orthorhombic Ir₂LaBaGe₆ in No. 38
functional: HSE06
V/N: 20.4 Å^3/atom

cubic ordered AlSb₀.₂₅As₀.₇₅ in No. 221
functional: HSE06
V/N: 19.5 Å^3/atom

cubic ordered Cd₀.₇₅Zn₀.₂₅S in No. 215, 3 GPa
functional: PET-OMat-S (machine-learned potential)
V/N: 23.4 Å^3/atom

zinc-blende MgSe in F-43m
functional: PET-OMAD-S (machine-learned potential)
V/N: 26.2 Å^3/atom

orthorhombic Sr₂Ta₂O₇ (strontium pyrotantalate) in No. 63, 5 GPa
functional: SevenNet-0+D3(BJ) (machine-learned potential)
V/N: 13.6 Å^3/atom
measured: Sr2Ta2O7 (Cmc21) at ambient pressure: volume = 13.84 Å³/atom (diffraction)

D019 SnFe₃ in No. 194, (0001) in-plane biaxial strain of +2.4%
functional: MACE-MPA-0 (machine-learned potential)
V/N: 14.6 Å^3/atom
measured: unstrained SnFe3 (P63/mmc): volume = 13.98 Å³/atom (diffraction)

TiNb2Ru3 in P4/mmm
functional: HSE06
V/N: 15.1 Å^3/atom

monoclinic GaIn₂Cd₃P₃Se₃ in No. 8, 1 GPa
functional: PBEsol
V/N: 25.2 Å^3/atom

monoclinic ordered ZnS₀.₄Se₀.₂Te₀.₄ in No. 8, (001) in-plane biaxial strain of -1%
functional: r2SCAN+rVV10
V/N: 23.0 Å^3/atom

L12 TiPd3 in Pm-3m, -2% biaxial strain in the (001) plane
functional: r2SCAN
V/N: 14.5 Å^3/atom
measured: unstrained TiPd3 (Pm-3m): volume = 13.94 Å³/atom (diffraction)

VMoIrCu in Pmmm
functional: PBEsol
V/N: 13.3 Å^3/atom

PbB2SnO6 in R-3, +1% uniaxial strain along [0001]
functional: LAK
V/N: 12.5 Å^3/atom

tetragonal ordered Mg₀.₅Hg₀.₅S in No. 115, 4 GPa
functional: PET-OMat-S (machine-learned potential)
V/N: 23.3 Å^3/atom

tetragonal PdRhHf₄ in No. 123
functional: r2SCAN+SOC
V/N: 18.9 Å^3/atom

tetragonal MgSrSi in No. 131
functional: vdW-DF3-opt1
V/N: 29.3 Å^3/atom

monoclinic ordered Mg₀.₅Zn₀.₅SiSbP in No. 5
functional: HSE06
V/N: 24.0 Å^3/atom

WMoSe4 in Cm, at 2 GPa
functional: PET-OMAD-S+D3(BJ) (machine-learned potential)
V/N: 18.2 Å^3/atom

Au2HgGeTe4 in I-42m
functional: PBEsol
V/N: 31.0 Å^3/atom

hexagonal CuAl in No. 191, +2.4% [1-100] uniaxial strain
functional: EAM (force field)
V/N: 14.9 Å^3/atom
measured: unstrained CuAl (C2/m): volume = 14.03 Å³/atom (diffraction)

orthorhombic Sn₂BaF₆ in No. 71
functional: PET-MAD-S 1.6 (machine-learned potential)
V/N: 17.5 Å^3/atom

cubic GaRhFeZr in No. 216, (001) in-plane biaxial strain of +0.75%
functional: HSEsol
V/N: 14.3 Å^3/atom

triclinic ordered Cu₂ZnGeSe₂.₅S₁.₅ in No. 1
functional: PET-OMat-S (machine-learned potential)
V/N: 21.1 Å^3/atom

tetragonal Ru₂LaSi₂B in No. 123
functional: BEEF-vdW
V/N: 15.8 Å^3/atom

GeSi2 in Imma, -2% biaxial strain in the (001) plane
functional: LDA
V/N: 20.0 Å^3/atom

cubic Ag₄AlTa in No. 216
functional: r2SCAN+rVV10
V/N: 17.5 Å^3/atom

rhombohedral lanthanum gallate in No. 167
functional: PBEsol
V/N: 11.7 Å^3/atom
measured: volume = 11.91 Å³/atom (diffraction)

zinc aluminate spinel
functional: r2SCAN+D4
V/N: 9.3 Å^3/atom
measured: volume = 9.46 Å³/atom (diffraction)

AuRhCuZn in F-43m
functional: r2SCAN
V/N: 13.8 Å^3/atom

tetragonal Ga₃Y₆Cd₂Si in No. 107
functional: r2SCAN+SOC
V/N: 23.6 Å^3/atom

rhombohedral RuAg₂Br₆ in No. 148
functional: rVV10
V/N: 26.7 Å^3/atom

pilsenite (Bi₄Te₃)
functional: PET-OMAD-S (machine-learned potential)
V/N: 33.6 Å^3/atom
measured: volume = 34.22 Å³/atom (diffraction)

ZrAl3-type Pd3In in I4/mmm, +2% biaxial strain in the (100) plane
functional: r2SCAN
V/N: 16.2 Å^3/atom